Simulation summary

Compound	Space group	System	Method	Calculated energy band gap [eV]	experiment
PdPtGeSi	Pmn2₁	+1% strain applied along the [001] axis	PBE	0.0	-
TiZrSr₂O₆	P4/mmm	-	PBEsol	1.8	-
TaRu2Co	P4/mmm	-	rSCAN	0.0	-
Ga₂In₂SSe₃	P3m1	-	HSE06@PBE	1.2	-
ordered InP₀.₅As₀.₅	P4̄m2	biaxially strained by +1% in the (001) plane	LDA	0.0	-
ordered PbS₀.₅Te₀.₅	C2/m	-	PBEsol	0.4	-
SnMgO₂	P4mm	-	r2SCAN+rVV10	1.7	-
Al₂B₂N₃P	Pmm2	-	GW (G0W0 from PBEsol)	2.0	-
ZrVS4	P-3m1	+1% biaxial strain in the (0001) plane	LDA	0.0	-
AlKO₂	Fd3̄m	-	GW (G0W0 from PBE)	5.3	-
delafossite AgAlO2	R-3m	-	HSE06	2.8	optical gap 3.6 eV (powder, diffuse reflectance)
α-quartz SiO₂	P3₁21	biaxially strained by -2% in the (0001) plane	HSE06@PBE	7.6	unstrained SiO2 (quartz, P3121): band gap 9.0 eV (approximate)